First-principles data

| Crystal | Symmetry | Case | Theory | Remark | Result | lab value |
|---|---|---|---|---|---|---|
| C6 Ta4 Ti1 W1 | C2/m | -1.2% (100) biaxial strain | PBE | - | V/N 11 Å³ per atom | - |
| Ge2 Pd1 Ru3 Si2 | Pm | - | PBEsol | - | DOS near EF (about ±0.2 eV) 0.424 states/eV per atom | - |
| Cd1 Hg1 Te3 Zn1 | Imm2 | - | Stillinger-Weber (force field) | without LO-TO splitting | highest phonon wavenumber at q = 0 (without LO–TO splitting) 258 1/cm | - |
| B2 AgLa | - | +2% (001) biaxial strain | PBE | - | calculated density 7.250 g cm⁻³; average nearest-neighbor distance 3.326 Å; shortest center-to-vertex distance in the La coordination polyhedron 3.326 Å; longest La–X distance (X = first-shell neighbor) 3.326 Å; out-of-plane strain ε⊥ for the (001) orientation -3.393 % | - |
| ordered ZrS1.5Se0.5 | - | two-dimensional crystal | r2SCAN | doubtful | IP 6.4 eV | - |
| Ca1 Mg1 O1 S1 | R3m | - | MACE-MPA-0+D3(BJ) (machine-learned potential) | doubtful: the cell's symmetry or starting geometry may have kept it from a lower structure | V/N 15 Å³ per atom | - |
| In3 La1 | Pm-3m | - | PBE | - | VRH Poisson's ratio 0.269; longitudinal sound speed in the polycrystalline material 3.391 km s⁻¹; vt (polycrystal) 1.907 km s⁻¹; Debye characteristic temperature from elastic data 209.2 K | Debye temperature 170 K (AuCu3 type, calorimetric, specific heat) |
| Ru2HgSi | P4/mmm | +2.4% uniaxial strain along [110] | revPBE | - | DOS near EF (about ±0.2 eV) 1.070 states/eV per atom; average Fermi velocity 3.102 10⁵ m/s | - |
| LaNiAl | P-62m | - | PBEsol | - | DOS near EF (about ±0.2 eV) 0.741 states/eV per atom | - |
| Ta2PSbS2 | Cm | - | AM05 | - | B0 89 GPa | - |
| zinc-blende gallium(III) nitride | - | +1.6% strain applied along the [001] axis | revPBE+D3 | without LO-TO splitting | highest phonon wavenumber at q = 0 (without LO–TO splitting) 576 1/cm | unstrained GaN (F-43m): highest zone-centre phonon 552 cm⁻¹ |
| W2MoN3 | P-6m2 | - | PBEsol | - | E_form -0.4 eV atom⁻¹ | - |
| Al3 As2 Sb1 | P3m1 | - | vdW-DF-cx | - | E_form -0.3 eV atom⁻¹ | - |
| Hf1 O6 Se2 | P21/c | - | PBE | - | lowest zone-center optical phonon frequency (negative if imaginary) 25.39 1/cm | - |
| HgTe | F-43m | on the lattice of CdTe | PBE | without LO-TO splitting | highest phonon wavenumber at q = 0 (without LO–TO splitting) 101 1/cm | HgTe (zinc blende, F-43m): highest zone-centre phonon 116 cm⁻¹ (film, 1.5 K, resonant Raman scattering) |
| La3LiAu2O6 | C2/m | - | MACE-MPA-0 (machine-learned potential) | - | B0 82 GPa | - |
| BaSrTi2O6 | Fm-3m | -1.5% uniaxial strain along [111] | SCAN | - | calculated smallest valence-to-conduction band gap at the same k-point 2.132 eV | BaSrTi2O6 (alloy, Pm-3m): smallest direct gap 3.96 eV (film, optical transmittance) |
| Li1 Mg2 Tl1 | Fm-3m | - | r2SCAN | - | lattice parameter a 6.887 Å; calculated density 5.286 g cm⁻³; average nearest-neighbor distance 2.982 Å | a = 6.837 Å (diffraction) |
| tungsten(VI) oxide | P-421m | - | PBE | - | lattice parameter a 7.650 Å; unit-cell edge length c 3.923 Å; calculated density 6.707 g cm⁻³; average nearest-neighbor distance 1.810 Å; shortest center-to-vertex distance in the W coordination polyhedron 1.788 Å; longest W–X distance (X = first-shell neighbor) 2.144 Å | WO3 (P21/c): density 7.16 g/cm³ |
| Ca1 O4 Sn3 | - | two-dimensional crystal, in-plane strain: +2%, biaxial | PBEsol+D3(BJ) | doubtful | EA 2.5 eV | - |
| arsenic selenide | - | two-dimensional crystal, uniaxial ΔL/L0 = +2.4% along the in-plane direction orthogonal to a shortest lattice vector | PBE0@PBE | - | calculated E_gap 1.8 eV | - |
| Cd1 O3 Zn2 | Cm | - | revPBE | - | calculated E_gap 0.3 eV | - |
| vanadium ditelluride | - | two-dimensional crystal | LDA | - | maximum local spin moment 0.504 Bohr magnetons | - |
| lithium calcium germanate | I-42m | -0.5% (001) biaxial strain | r2SCAN+rVV10 | - | V/N 11 Å³ per atom | unstrained Li2CaGeO4 (I-42m): volume 10.89 Å³/atom (diffraction) |